Calculations on tetragonal Al3P2Sb (I-4m2) with PBEsol (remark: without LO-TO splitting) yield a maximum zone-center phonon frequency (no LO-TO splitting) of 410 cm^-1.
With PBEsol, we obtain for rhombohedral NaNCO (R3m) (+1% biaxial strain parallel to (0001)) (remark: without LO-TO splitting) a maximum zone-center phonon frequency (no LO-TO splitting) of 2262 cm^-1.
With PBE, we obtain for HfNbSi2 (R-3m) (remark: without LO-TO splitting) a maximum zone-center phonon frequency (no LO-TO splitting) of 373 cm^-1.
With PBEsol, we obtain for CdHgSe2 (P-4m2) (remark: without LO-TO splitting) a maximum zone-center phonon frequency (no LO-TO splitting) of 181 cm^-1.
Calculations on CaC2 (I4/mmm) (+2.4% biaxial strain in the (100) plane) with PET-OMAD-S (machine-learned potential) (remark: without LO-TO splitting) yield a maximum zone-center phonon frequency (no LO-TO splitting) of 1835 cm^-1. When unstrained CaC2 (I4/mmm) is measured, the highest zone-centre phonon is 1864 cm⁻¹ (powder, Raman at room temperature).
With PET-OMAD-S (machine-learned potential), we obtain for tetragonal TiWIrCu (P4mm) (remark: without LO-TO splitting) a maximum zone-center phonon frequency (no LO-TO splitting) of 278 cm^-1.
Calculations on HfTaN2 (P-6m2) with PET-OMAD-S (machine-learned potential) (remark: without LO-TO splitting) yield a maximum zone-center phonon frequency (no LO-TO splitting) of 649 cm^-1.
Calculations on anatase titanium dioxide with GFN1-xTB (tight binding) (remark: without LO-TO splitting) yield a maximum zone-center phonon frequency (no LO-TO splitting) of 535 cm^-1. Experimentally, it has a highest zone-centre phonon of 639 cm⁻¹ (anatase, powder, Raman).
With EAM (force field), we obtain for MoCoNiCu (I-4m2) (remark: without LO-TO splitting) a maximum zone-center phonon frequency (no LO-TO splitting) of 278 cm^-1.
Calculations on CsCl-type ScPt with PET-OMAD-S (machine-learned potential) (remark: without LO-TO splitting) yield a maximum zone-center phonon frequency (no LO-TO splitting) of 165 cm^-1.
Calculations on rutile ruthenium dioxide with PBE (remark: without LO-TO splitting) yield a maximum zone-center phonon frequency (no LO-TO splitting) of 671 cm^-1. Experiment gives it a highest zone-centre phonon of 716 cm⁻¹ (rutile, single crystal, B2g, highest of Raman-active modes only, Raman scattering).
With PBEsol, we obtain for delafossite YCuO2 (R-3m) (remark: without LO-TO splitting) a maximum zone-center phonon frequency (no LO-TO splitting) of 678 cm^-1.
With LDA, we obtain for AlB2-type HfB2 (P6/mmm) (remark: without LO-TO splitting) a maximum zone-center phonon frequency (no LO-TO splitting) of 830 cm^-1.
Calculations on tetragonal TiMoN (I4_1md) with PBEsol (remark: without LO-TO splitting) yield a maximum zone-center phonon frequency (no LO-TO splitting) of 637 cm^-1.
With PBEsol, we obtain for CaF2 (Fm-3m) (+2% biaxial strain in the (111) plane) (remark: without LO-TO splitting) a maximum zone-center phonon frequency (no LO-TO splitting) of 315 cm^-1. As measured, unstrained CaF2 (fluorite, Fm-3m) has a highest zone-centre phonon of 323 cm⁻¹ (single crystal, 300 K, Raman spectroscopy).
With PBEsol, we obtain for tetragonal Ti2MoCN2 (I4mm) (remark: without LO-TO splitting) a maximum zone-center phonon frequency (no LO-TO splitting) of 697 cm^-1.
Calculations on rhombohedral TaVMoC2 (R3m) with r2SCAN (remark: without LO-TO splitting) yield a maximum zone-center phonon frequency (no LO-TO splitting) of 667 cm^-1.
Calculations on beta-PbO2 (P42/mnm) (at 6 GPa) with PBEsol (remark: without LO-TO splitting) yield a maximum zone-center phonon frequency (no LO-TO splitting) of 664 cm^-1. Experiment gives PbO2 (P42/mnm) at ambient pressure a highest zone-centre phonon of 653 cm⁻¹ (Raman).
Calculations on tetragonal Mg2SnSSe2 (I4mm) with PET-OMat-S (machine-learned potential) (remark: without LO-TO splitting) yield a maximum zone-center phonon frequency (no LO-TO splitting) of 256 cm^-1.
Calculations on rocksalt sodium chloride (Fm-3m) with LDA (remark: without LO-TO splitting) yield a maximum zone-center phonon frequency (no LO-TO splitting) of 190 cm^-1. In the lab, NaCl (Fm-3m) shows a highest zone-centre phonon of 164 cm⁻¹ (film, far-infrared transmission).
With PBEsol, we obtain for KAuTe (P63/mmc) (remark: without LO-TO splitting) a maximum zone-center phonon frequency (no LO-TO splitting) of 129 cm^-1.
Calculations on trigonal AlBNP (P3m1) with PBEsol (remark: without LO-TO splitting) yield a maximum zone-center phonon frequency (no LO-TO splitting) of 852 cm^-1.
With PBEsol, we obtain for orthorhombic NbMo3 (Cmmm) (remark: without LO-TO splitting) a maximum zone-center phonon frequency (no LO-TO splitting) of 264 cm^-1.
With PBE, we obtain for hexagonal nickel monoaluminide (P-6m2) (lattice parameters set to AgAl values) (remark: without LO-TO splitting) a maximum zone-center phonon frequency (no LO-TO splitting) of 110 cm^-1.
With PBEsol, we obtain for zincblende aluminum phosphide (F-43m) (shear strain of +1.5% between the [001] and [110] directions) (remark: without LO-TO splitting) a maximum zone-center phonon frequency (no LO-TO splitting) of 437 cm^-1. In experiments on unstrained AlP (F-43m), the zone-centre TO phonon is 13.2 THz.
With SevenNet-0 (machine-learned potential), we obtain for cubic CuNi2Si (Fm-3m) (remark: without LO-TO splitting) a maximum zone-center phonon frequency (no LO-TO splitting) of 260 cm^-1.
Calculations on tetragonal CsNaS (P4/nmm) with PBEsol (remark: without LO-TO splitting) yield a maximum zone-center phonon frequency (no LO-TO splitting) of 215 cm^-1.
Calculations on CuAu-ordered Ga0.5In0.5Sb (P-4m2) with PET-OMAD-S (machine-learned potential) (remark: without LO-TO splitting) yield a maximum zone-center phonon frequency (no LO-TO splitting) of 199 cm^-1.
Calculations on α-Sn (Fd-3m) with GFN1-xTB (tight binding) (remark: without LO-TO splitting) yield a maximum zone-center phonon frequency (no LO-TO splitting) of 214 cm^-1. As measured, Sn (diamond cubic (alpha-Sn), Fd-3m) has a highest zone-centre phonon of 198 cm⁻¹ (film, 300 K, Raman spectroscopy).
With PBEsol, we obtain for trigonal IrRhAg2 (P3m1) (remark: without LO-TO splitting) a maximum zone-center phonon frequency (no LO-TO splitting) of 227 cm^-1.
Calculations on orthorhombic cesium peroxide (Immm) (-1.2% biaxial strain parallel to (001)) with PBEsol (remark: without LO-TO splitting) yield a maximum zone-center phonon frequency (no LO-TO splitting) of 841 cm^-1. In experiments on unstrained CsO (Immm), the highest zone-centre phonon is 742.5 cm⁻¹ (powder, Raman).
With PBEsol, we obtain for trigonal B2NP (P3m1) (-0.75% biaxial strain parallel to (0001)) (remark: without LO-TO splitting) a maximum zone-center phonon frequency (no LO-TO splitting) of 956 cm^-1.